rSCAN predicts that C15 CaAl$_{2}$ (Fd$\bar{3}$m) (remark: doubtful: it includes the strain energy of another functional's geometry) has an energy relative to the P6/mmm structure of -68.56 meV/atom.
PET-OMat-S (machine-learned potential) predicts that PbCdS$_{2}$ (Cm) (under uniaxial strain of -0.75% in the [001] direction) has a volume of 24 Å³ per atom.
rSCAN predicts that LaFeGe$_{3}$ (I4mm) has a calculated band gap of 0.0 eV.
PBE gives tungsten phosphide (P$\bar{6}$m2) ((0001)-plane biaxial strain: -1.5%) (remark: without LO-TO splitting) a top optical phonon of 405 cm⁻¹.
r2SCAN+rVV10 gives Fe$_{4}$Co$_{3}$Pt (Im$\bar{3}$m) a net moment of 2.3 μB per atom.
PET-OMAD-S (machine-learned potential) predicts that Sn2Zr3CGe4 (Imm2) has a volume of 25 Å³ per atom.
MACE-MPA-0 (machine-learned potential) gives GeSi13 (R3m) an energy of formation of 0.0 eV per atom.
PBEsol gives Fe$_{2}$PCl (P3m1) (using the Co$_{2}$PCl cell parameters) a net moment of 1.0 μB per atom.
HSE06@PBE gives CdZn$_{5}$S$_{5}$Se (P3m1) ((11$\bar{2}$0)-plane biaxial strain: -2%) a calculated band gap of 2.2 eV.
LDA predicts that boron nitride (Fmm2) (under uniaxial strain of +2.4% in the [100] direction) has a hole mass (harmonic mean over directions) of 0.911 m_e, an energy relative to the unstrained cell of 12.98 meV/atom and a uniaxial stress, positive in tension of 19.40 GPa.
PET-OMat-S (machine-learned potential) predicts that Cd$_{3}$Se$_{2}$Te (I4/mmm) has an energy of formation of -0.4 eV per atom.
SevenNet-0 (machine-learned potential) gives MgZn$_{3}$O$_{4}$ (Cm) a volume of 12 Å³ per atom.
r2SCAN gives Cd$_{4}$SeTe$_{3}$ (P3m1) a volume of 34 Å³ per atom.
MEAM (force field) predicts that MnFe$_{2}$ (Fmmm) ((001)-plane biaxial strain: -3%) has a volume of 11 Å³ per atom.
PBEsol gives tricobalt tellurate (R3) (remark: not the ground state; doubtful) a net moment of 0.9 μB per atom.
MACE-MPA-0 (machine-learned potential) gives CaSrTa2O6 (P4/mmm) (remark: without LO-TO splitting) a top optical phonon of 630 cm⁻¹.
PBEsol predicts that Sc$_{4}$Al$_{3}$N$_{7}$ (R$\bar{3}$m) ((0001)-plane biaxial strain: +1%) has a calculated band gap of 0.3 eV.
PBEsol predicts that In$_{2}$CuSn (Pm) has an energy of formation of 0.0 eV per atom.
PBE gives Li4AgF5 (C2/m) (+1.5% biaxial strain in the (001) plane, other dimensions held) a calculated band gap of 2.7 eV.
mBJ gives baddeleyite (zirconium oxide) a calculated smallest direct gap of 4.684 eV. In the lab, it shows a smallest direct gap of 5.3 eV (monoclinic, electron energy loss spectroscopy).
GFN1-xTB (tight binding) gives InGa$_{3}$O$_{6}$ (Cm) ((100)-plane biaxial strain: -1.6%) a volume of 12 Å³ per atom.
PET-OMat-S (machine-learned potential) gives bismuthinite (Bi2S3) (Pnma) a volume of 26 Å³ per atom. In experiments on it, the volume is 25.36 Å³/atom (diffraction).
GFN1-xTB (tight binding) gives AlB$_{4}$N$_{5}$ (R3m) a lowest optical phonon at the zone centre (negative if imaginary) of 162.7 cm⁻¹.
LDA predicts that GaBP2 (R3m) (+1% uniaxial strain along [0001]) has a volume of 16 Å³ per atom.